Simulation summary

orthorhombic Al₂GaSr₂Ge in Pmm2 (ε_biax = -0.75% in the (100) plane) was studied in GGA-PBE, where its calculated energy gap equals 0.00 eV.
Within optB88-vdW, hexagonal TaSi in P6₃/mmc (1.5 GPa) is found to have a calculated energy gap of 0.00 eV.
orthorhombic IrRu₂TaO₈ in Imm2 (10 GPa) was studied in GGA-PBEsol, where its calculated energy gap equals 0.00 eV.
Within GGA-PBE, Zn3SeTe2 in Imm2 is found to have a calculated energy gap of 1.09 eV.
monoclinic ordered Hf₀.₇₅Zr₀.₂₅O₂ in C2/m was studied in r2SCANh, where its calculated energy gap equals 5.34 eV.
trigonal Ge₂BiGaTe₅ in P3m1 was studied in HSE03, where its calculated energy gap equals 0.00 eV.
orthorhombic WGe₂SiO₈ in Cmm2 was studied in GGA-PBE, where its calculated energy gap equals 0.00 eV.
Within GW (G0W0 from PBE), rhombohedral cesium lead trichloride in R3m (+1% biaxial strain in (0001), no Poisson relaxation) is found to have a calculated energy gap of 3.29 eV.
Within GGA-PBEsol, rhombohedral InZnScO₄ in R3m is found to have a calculated energy gap of 1.83 eV.
Within DFT-LDA, K2TaNbO6 in R3m is found to have a calculated energy gap of 2.18 eV. Experimentally, KTa0.5Nb0.5O3 (alloy) has a band gap of 3.6 eV.
monoclinic Ta₂FeBiO₈ in Cm (-1% uniaxial deformation along [010]) was studied in GGA-PBEsol, where its calculated energy gap equals 0.16 eV.
rock-salt NaBr in Fm-3m was studied in r²SCAN, where its calculated energy gap equals 5.03 eV. In the lab, it shows a band gap of 7.5 eV (NaCl structure).
tetragonal gallium(III) arsenide in P4/mmm was studied in SCAN, where its calculated energy gap equals 0.00 eV. Experimentally, GaAs (phase not stated) has a band gap of 1.4 eV (direct, absorption edge).
Within GGA-PBEsol, monoclinic ordered Ge₀.₂₅Si₀.₇₅ in P2/m (ε_biax = -2.4% in the (100) plane) is found to have a calculated energy gap of 0.00 eV.
Within GGA-PBE, hexagonal Pb₂Ca in P6₃/mmc (-3% biaxial strain in (0001), no Poisson relaxation) is found to have a calculated energy gap of 0.00 eV.
HfZr3O8 in P-4m2 was studied in GW (G0W0 from PBE), where its calculated energy gap equals 5.64 eV.
SnF4 in P2/c was studied in r2SCAN+rVV10, where its calculated energy gap equals 4.11 eV.
Within GGA-PBE, monoclinic MoTaZrSi₆ in P2 is found to have a calculated energy gap of 0.00 eV.
Within GFN1-xTB (tight binding), orthorhombic ordered Ge₀.₃₇₅Si₀.₆₂₅ in Pmm2 (ε_biax = +2% in the (001) plane) is found to have a calculated energy gap of 0.27 eV.
ilmenite cobalt(II) titanate (ε_biax = -3% in the (101̄0) plane) was studied in GGA-PBE, where its calculated energy gap equals 0.00 eV. In experiments on unstrained CoTiO3 (R-3), the band gap is 2.88 eV (powder, diffuse reflectance).
monoclinic Al₄Ru₃ in Cm (fixed Co₃Al₄ cell) was studied in WC, where its calculated energy gap equals 0.00 eV.
monoclinic VTiNb₂S₈ in C2/m was studied in GGA-PBEsol, where its calculated energy gap equals 0.00 eV.
orthorhombic In₄PAs₂Sb in Amm2 (+4.5% shear, axes [001] and [100]) was studied in GGA-PBEsol, where its calculated energy gap equals 0.00 eV.
Within GGA-PBEsol, monoclinic ordered Zr₀.₅Ti₀.₅O₂ in Pc is found to have a calculated energy gap of 2.90 eV. In the lab, Zr0.5Ti0.5O2 (alloy, Pbcn) shows a band gap of 3.65 eV (diffuse reflectance at room temperature).